DFT results

formula, space group, method, result, expt.
B2 MnZn, Pm-3m, DFT (PBE), unit-cell parameter a 3.018 Å, a = 3.07 Å (diffraction)
Al2PSb, P3m1, r2SCAN meta-GGA, unit-cell parameter a 4.102 Å; unit-cell edge length c 6.787 Å; mass density 3.471 g cm⁻³; mean nearest-neighbor separation 2.456 Å; shortest nearest-neighbor distance 2.383 Å, -